Computed values

GGA-PBEsol run on Ca6HfS8 (Fm-3m) (remark: without LO-TO splitting) finished: maximum zone-center phonon frequency (no LO-TO splitting) = 304 cm-1
PET-OMat-S (machine-learned potential) run on TiV2CrN4 (R3m) (remark: without LO-TO splitting) finished: maximum zone-center phonon frequency (no LO-TO splitting) = 591 cm-1
r2SCAN meta-GGA run on ordered Si₀.₅Sn₀.₅ (F4̄3m), (111) biaxial strain, ε∥ = +1.5%, ε⊥ = 0 (remark: without LO-TO splitting) finished: maximum zone-center phonon frequency (no LO-TO splitting) = 342 cm-1
GAM run on Al1 As2 Ga2 Sb1 (P3m1) (remark: without LO-TO splitting) finished: maximum zone-center phonon frequency (no LO-TO splitting) = 328 cm-1
rVV10 run on C₂₅H₂₀BrNO₃ (P1) (remark: without LO-TO splitting) finished: maximum zone-center phonon frequency (no LO-TO splitting) = 3172 cm-1
GGA-PBEsol run on PbSb2O6 (P-31m), +1.5% uniaxial strain along [1-100], other dimensions held (remark: without LO-TO splitting) finished: maximum zone-center phonon frequency (no LO-TO splitting) = 629 cm-1
r2SCAN meta-GGA run on Li2Ta2SeTe3 (P3m1) (remark: without LO-TO splitting) finished: maximum zone-center phonon frequency (no LO-TO splitting) = 364 cm-1
MACE-MPA-0 (machine-learned potential) run on In5 N3 P2 (R3m) (remark: without LO-TO splitting) finished: maximum zone-center phonon frequency (no LO-TO splitting) = 527 cm-1
SevenNet-l3i5 (machine-learned potential) run on Ag1 O2 Sb1 (R3̄m) (remark: without LO-TO splitting) finished: maximum zone-center phonon frequency (no LO-TO splitting) = 625 cm-1
r2SCAN+D3(BJ) run on COS (R3m), at 2 GPa (remark: without LO-TO splitting) finished: maximum zone-center phonon frequency (no LO-TO splitting) = 2050 cm-1; vs measured: COS (R3m): highest zone-centre phonon 2004 cm⁻¹ (film, 65 K, infrared transmission at normal incidence)
PET-MAD-S 1.6 (machine-learned potential) run on zinc polonide (ZnPo) (P6₃mc) (remark: without LO-TO splitting) finished: maximum zone-center phonon frequency (no LO-TO splitting) = 162 cm-1
Stillinger-Weber (force field) run on cadmium zinc sulfide (CdZn₆S₇) (R3m) (remark: without LO-TO splitting) finished: maximum zone-center phonon frequency (no LO-TO splitting) = 466 cm-1
PET-OMat-S (machine-learned potential) run on Ag2 Cd1 Ge1 S3 Se1 (Cm) (remark: without LO-TO splitting) finished: maximum zone-center phonon frequency (no LO-TO splitting) = 338 cm-1
rVV10 run on carbon ditelluride (CTe₂) (Cmce), pressurized to 3 GPa (remark: without LO-TO splitting) finished: maximum zone-center phonon frequency (no LO-TO splitting) = 994 cm-1
GGA-PBEsol run on Ba1 Rb2 Se4 Si1 (I4̄2m) (remark: without LO-TO splitting) finished: maximum zone-center phonon frequency (no LO-TO splitting) = 399 cm-1
SevenNet-0 (machine-learned potential) run on Ce2 Cl5 N2 (Cmmm) (remark: without LO-TO splitting) finished: maximum zone-center phonon frequency (no LO-TO splitting) = 285 cm-1
GGA-PBEsol run on Ta2WGe2 (P4/mbm) (remark: without LO-TO splitting) finished: maximum zone-center phonon frequency (no LO-TO splitting) = 286 cm-1
MACE-MPA-0+D3(BJ) (machine-learned potential) run on Ge1 Hf1 O7 Sr3 (I4mm) (remark: without LO-TO splitting) finished: maximum zone-center phonon frequency (no LO-TO splitting) = 716 cm-1
GFN1-xTB (tight binding) run on Ag-Au compound Ag₇Au (C2/m) (remark: without LO-TO splitting) finished: maximum zone-center phonon frequency (no LO-TO splitting) = 159 cm-1
GGA-PBEsol run on LuAgSe2 (P-421m) (remark: without LO-TO splitting) finished: maximum zone-center phonon frequency (no LO-TO splitting) = 198 cm-1
PET-OMat-S (machine-learned potential) run on Ru-Co compound Ru₈Co (I4/mmm) (remark: without LO-TO splitting) finished: maximum zone-center phonon frequency (no LO-TO splitting) = 241 cm-1
PET-OMAD-S+D3(BJ) (machine-learned potential) run on HgAl4As4Se (R3m) (remark: without LO-TO splitting) finished: maximum zone-center phonon frequency (no LO-TO splitting) = 392 cm-1
GGA-PBEsol run on magnesium yttrium gold silicide (Mg₃Y₃AuSi₂) (P6̄2m) (remark: without LO-TO splitting) finished: maximum zone-center phonon frequency (no LO-TO splitting) = 307 cm-1
PET-OMat-S (machine-learned potential) run on V-Mo compound V₄Mo (R3̄m) (remark: without LO-TO splitting) finished: maximum zone-center phonon frequency (no LO-TO splitting) = 246 cm-1
SevenNet-0 (machine-learned potential) run on Ga1 In1 N1 Sb1 (P3m1) (remark: doubtful: it relaxed to a cell whose proportions differ from the given one's by over 8%; without LO-TO splitting) finished: maximum zone-center phonon frequency (no LO-TO splitting) = 387 cm-1
PET-OMat-S (machine-learned potential) run on ordered In₀.₄Al₀.₆P₀.₂As₀.₈ (Imm2) (remark: without LO-TO splitting) finished: maximum zone-center phonon frequency (no LO-TO splitting) = 386 cm-1
SevenNet-l3i5 (machine-learned potential) run on Ti5CuAl4 (P4/mmm) (remark: without LO-TO splitting) finished: maximum zone-center phonon frequency (no LO-TO splitting) = 322 cm-1
PET-MAD-S 1.6 (machine-learned potential) run on Ag1 C2 K1 N2 (R3̄m) (remark: without LO-TO splitting) finished: maximum zone-center phonon frequency (no LO-TO splitting) = 2130 cm-1; vs measured: Ag1 C2 K1 N2 (P-31c): highest zone-centre phonon 2159 cm⁻¹ (single crystal, 295 K, Raman)
GGA-PBEsol run on ordered Sr₀.₅Ca₀.₅RuO₃ (C2/m) (remark: without LO-TO splitting) finished: maximum zone-center phonon frequency (no LO-TO splitting) = 656 cm-1
PET-OMAD-S (machine-learned potential) run on S1 Sb3 Y4 (Pmm2) (remark: without LO-TO splitting) finished: maximum zone-center phonon frequency (no LO-TO splitting) = 209 cm-1
PET-OMat-S (machine-learned potential) run on Mo-Co-Cu compound MoCo₄Cu (I422) (remark: without LO-TO splitting) finished: maximum zone-center phonon frequency (no LO-TO splitting) = 339 cm-1
SevenNet-0 (machine-learned potential) run on CdRhBr6 (R-3) (remark: without LO-TO splitting) finished: maximum zone-center phonon frequency (no LO-TO splitting) = 199 cm-1